Benchmark for Pr2(HPO3)3·H2O (P21/c)

### Volume
| source | value | notes |
|---|---|---|
| expt. | 11.87 Å³/atom | diffraction |
| r²SCAN | 12.09 Å³/atom | calculated |